{"compound": "Zn4SeS2Te", "space_group": "I-4, #82", "system": "(100) plane strained biaxially by +1%", "method": "DFT (LDA)", "theoretical lowest direct bandgap [eV]": 1.232}
{"compound": "Ag2CaO4", "space_group": "I41/a", "method": "DFT (r2SCAN)", "theoretical lowest direct bandgap [eV]": 1.427}
{"compound": "TaO2H", "space_group": "R3m, #160", "method": "HSE06+D3", "theoretical lowest direct bandgap [eV]": 5.156}
{"compound": "NaBrF2", "space_group": "P63/mmc, #194", "system": "pressurized to 16 GPa", "method": "TPSS", "theoretical lowest direct bandgap [eV]": 0.979}
{"compound": "PbO", "space_group": "I4/m, #87", "system": "[100], [001] shear strain component = +2.4%", "method": "rVV10", "theoretical lowest direct bandgap [eV]": 1.232, "observed": "unstrained PbO (P4/nmm): smallest direct gap 2.84 eV (300 K, optical absorption)"}
{"compound": "cubic BaF2", "space_group": "Fm-3m", "method": "GW (G0W0 from r2SCAN)", "theoretical lowest direct bandgap [eV]": 9.949, "observed": "smallest direct gap 11.0 eV (far-UV reflectance)"}
{"compound": "YGa3Al2N6", "space_group": "P-4m2, #115", "system": "in the ScGa3Al2N6 lattice", "method": "DFT-PBEsol", "theoretical lowest direct bandgap [eV]": 1.876}
{"compound": "In4Ga3P3As4", "space_group": "R3m, #160", "system": "uniaxial strain ∥ [0001]: +3%", "method": "hybrid DFT (HSE06)", "theoretical lowest direct bandgap [eV]": 0.470, "E(ε) − E(0) [meV atom⁻¹]": 8.448, "uniaxial tensile stress (negative in compression) [GPa]": 3.616}
{"compound": "Na4H2O2BrCl", "space_group": "Pm", "system": "-3% uniaxial strain along [010], other dimensions held", "method": "DFT-PBEsol", "theoretical lowest direct bandgap [eV]": 3.460}
{"compound": "NiAs-type MgSe", "method": "HSE12", "theoretical lowest direct bandgap [eV]": 3.724, "observed": "MgSe (zinc blende, F-43m): band gap 4.05 eV (300 K)"}
{"compound": "HfSn2GeO8", "space_group": "Cmm2, #35", "method": "DSH", "theoretical lowest direct bandgap [eV]": 4.922}
{"compound": "BN", "space_group": "F-43m", "system": "+0.8% biaxial strain in the (110) plane", "method": "DD-r2SCANH", "theoretical lowest direct bandgap [eV]": 11.18, "observed": "BN (hexagonal (layered), P63/mmc): smallest direct gap 6.42 eV (film, 300 K, photocurrent excitation spectroscopy)"}
{"compound": "ScAgS2", "space_group": "C2, #5", "method": "PBE0", "theoretical lowest direct bandgap [eV]": 3.533}
{"compound": "BeZnGe2N4", "space_group": "I-4, #82", "method": "M06-SX", "theoretical lowest direct bandgap [eV]": 4.338}
{"compound": "1T-HfS2", "system": "(0001) plane strained biaxially by +0.5%", "method": "rev-vdW-DF2", "theoretical lowest direct bandgap [eV]": 1.842}
{"compound": "InGaZnO4", "space_group": "R3m", "system": "-2% uniaxial strain along [0001]", "method": "hybrid DFT (HSE06)", "theoretical lowest direct bandgap [eV]": 3.093, "observed": "unstrained InGaZnO4 (R-3m): band gap 3.27 eV (powder, optical gap)"}